Calculated properties

DFT-PBEsol run on tetragonal BrCd2ClF4K2 in No. 107 finished: volume = 21.8 Å³ per atom
LAK run on tetragonal AuTi4Zn in No. 123 finished: volume = 17.2 Å³ per atom
DFT-HSE06 run on triclinic AgBaCuS3SeSn in No. 1 finished: volume = 25.8 Å³ per atom
r2SCAN+rVV10 run on In3GaSe2S2 in R3m, at 6 GPa finished: volume = 23.4 Å³ per atom
DFT-r2SCAN run on cubic HK3Se in No. 221 finished: volume = 27.1 Å³ per atom
PBEsol+D3(BJ) run on hexagonal AsMgNa in No. 187 finished: volume = 24.0 Å³ per atom [expt.: AsMgNa (P4/nmm): volume 23.26 Å³/atom (diffraction)]
DFT-PBEsol run on rhombohedral ordered In0.8Ga0.2N in No. 166 finished: volume = 11.9 Å³ per atom
PET-OMat-S+D3(BJ) (machine-learned potential) run on monoclinic ordered Sb2Se1.5Te1.5 in No. 8 finished: volume = 29.0 Å³ per atom
DFT (LDA) run on cubic Cu4ScSn in No. 216 finished: volume = 13.8 Å³ per atom
DFT-HSE06 run on Hf2N2S in I4/mmm finished: volume = 20.0 Å³ per atom
PET-OMat-S (machine-learned potential) run on orthorhombic ordered RbKSe0.5S0.5 in No. 31, -1% biaxial strain parallel to (010) finished: volume = 35.1 Å³ per atom
Stillinger-Weber (force field) run on trigonal Cd2HgSe3 in No. 156 finished: volume = 27.8 Å³ per atom
HSE06+D3(BJ) run on monoclinic PtS2SnTe2 in No. 10, -3.6% uniaxial strain parallel to [100] finished: volume = 23.3 Å³ per atom
DFT-PBEsol run on trigonal Be6OTe5 in No. 157 finished: volume = 18.8 Å³ per atom
mBEEF run on tetragonal Au2InPt in No. 119 finished: volume = 17.0 Å³ per atom
DFT-HSE06 run on orthorhombic Al2Nb in No. 65 finished: volume = 16.0 Å³ per atom
DFT-PBEsol run on cubic MgSiF6 (magnesium fluosilicate) in No. 225 finished: volume = 12.3 Å³ per atom
DFT-r2SCAN run on orthorhombic Au2BrCs3 in No. 71 finished: volume = 48.5 Å³ per atom
DFT-PBEsol run on PbHg3TeSe3 in Cm finished: volume = 29.7 Å³ per atom
DFT-PBEsol run on hexagonal CuNbZn in No. 187 finished: volume = 14.1 Å³ per atom
DFT-PBEsol run on rhombohedral Nb2W5 in No. 166 finished: volume = 16.1 Å³ per atom
DFT-HSE06 run on tetragonal GeIrLa in No. 129 finished: volume = 22.4 Å³ per atom
BEEF-vdW run on orthorhombic PbV5 in No. 65 finished: volume = 15.2 Å³ per atom
DFT-PBEsol run on cubic zirconium trialuminide, at 3 gigapascals finished: volume = 16.4 Å³ per atom [expt.: ZrAl3 (I4/mmm) at ambient pressure: volume 17.28 Å³/atom (diffraction)]